{"compound": "Sr2MnAlF9", "space_group": "P21", "method": "PBE+U", "cell volume per atom [A^3/atom]": 14.4}
{"compound": "cubic GeSn7", "space_group": "P-43m, no. 215", "system": "uniaxial [110] strain of -0.8%", "method": "SCAN", "cell volume per atom [A^3/atom]": 33.5}
{"compound": "hexagonal ZnHgSe2", "space_group": "P63mc, no. 186", "system": "ordered P3m1 structure with 50% unlike-atom pairs", "method": "Stillinger-Weber (force field)", "cell volume per atom [A^3/atom]": 25.3}
{"compound": "rhombohedral ZnSiN2", "space_group": "R3m, no. 160", "system": "at 15 GPa", "method": "PBE+D3(BJ)", "cell volume per atom [A^3/atom]": 9.8}
{"compound": "Hf2Ti7", "space_group": "Amm2", "method": "LDA", "cell volume per atom [A^3/atom]": 17.0}
{"compound": "Zr2Ti2Pt3Si5", "space_group": "C2", "method": "PBEsol", "cell volume per atom [A^3/atom]": 15.7}
{"compound": "zinc-blende BP", "space_group": "F-43m, no. 216", "method": "PBE+D3(BJ)", "cell volume per atom [A^3/atom]": 11.5, "expt.": "volume 11.77 Å³/atom (diffraction)"}
{"compound": "cubic NbP", "space_group": "Fm-3m, no. 225", "method": "PBEsol", "cell volume per atom [A^3/atom]": 15.8}
{"compound": "Cs2SnI6", "space_group": "Fm-3m", "method": "PBE", "cell volume per atom [A^3/atom]": 44.8, "expt.": "volume 43.67 Å³/atom (293 K, diffraction)"}
{"compound": "cubic Mg3CTe", "space_group": "Pm-3m, no. 221", "system": "+2.4% isotropic strain within the (001) plane", "method": "r2SCAN", "cell volume per atom [A^3/atom]": 18.4}
{"compound": "tetragonal SiIn", "space_group": "I-4m2, no. 119", "system": "at 0.5 GPa", "method": "PET-OMat-S (machine-learned potential)", "cell volume per atom [A^3/atom]": 21.4}
{"compound": "hexagonal YSi2", "space_group": "P6/mmm, no. 191", "method": "PBEsol", "cell volume per atom [A^3/atom]": 18.6, "expt.": "volume 17.71 Å³/atom (diffraction)"}
{"compound": "orthorhombic TaSi", "space_group": "Cmmm, no. 65", "method": "PBEsol", "cell volume per atom [A^3/atom]": 15.4}
{"compound": "tetragonal PtMn3C", "space_group": "P-4m2, no. 115", "method": "r2SCAN", "cell volume per atom [A^3/atom]": 12.5}
{"compound": "monoclinic Pb3Ge5", "space_group": "Cm, no. 8", "method": "PBE", "cell volume per atom [A^3/atom]": 30.8}
{"compound": "monoclinic AlCo2CuO4", "space_group": "C2/m, no. 12", "system": "at 3 GPa", "method": "PET-OMAD-S (machine-learned potential)", "cell volume per atom [A^3/atom]": 9.6}